1. orthorhombic ordered NaIn0.5Ga0.5H2 [Amm2]: DFT-PBEsol (remark: without LO-TO splitting) highest-frequency Γ mode without LO–TO splitting 1616 cm⁻¹
2. orthorhombic AgCNS [Pnnm], -1% biaxial strain in the (001) plane: DFT-PBEsol (remark: without LO-TO splitting) highest-frequency Γ mode without LO–TO splitting 2143 cm⁻¹ [observed: unstrained AgCNS (C2/c): highest zone-centre phonon = 2150 cm⁻¹ (powder, Raman)]
3. tetragonal Ba2 K1 O1 Sb1 [P4/mmm]: MACE-MPA-0+D3(BJ) (machine-learned potential) (remark: without LO-TO splitting) highest-frequency Γ mode without LO–TO splitting 270 cm⁻¹
4. Al4N3P [Cm]: DFT-HSE06 (remark: without LO-TO splitting) highest-frequency Γ mode without LO–TO splitting 666 cm⁻¹
5. trigonal ordered Cs0.5K0.5ZnP [P-3m1]: DFT-PBEsol (remark: without LO-TO splitting) highest-frequency Γ mode without LO–TO splitting 324 cm⁻¹
6. fergusonite LaNbO4, +1.6% uniaxial strain along [001]: DFT-PBEsol (remark: without LO-TO splitting) highest-frequency Γ mode without LO–TO splitting 783 cm⁻¹ [observed: LaNbO4 (C2/c): highest zone-centre phonon = 803 cm⁻¹ (at room temperature, by Raman spectroscopy, on a polycrystal)]
7. rhombohedral ordered Cd0.6Mg0.4S0.2Te0.8 [R3m]: PET-OMAD-S (machine-learned potential) (remark: without LO-TO splitting) highest-frequency Γ mode without LO–TO splitting 351 cm⁻¹
8. tetragonal Cu4 O1 S3 [I-42m], at 7.5 GPa: PET-MAD-S 1.6 (machine-learned potential) (remark: without LO-TO splitting) highest-frequency Γ mode without LO–TO splitting 450 cm⁻¹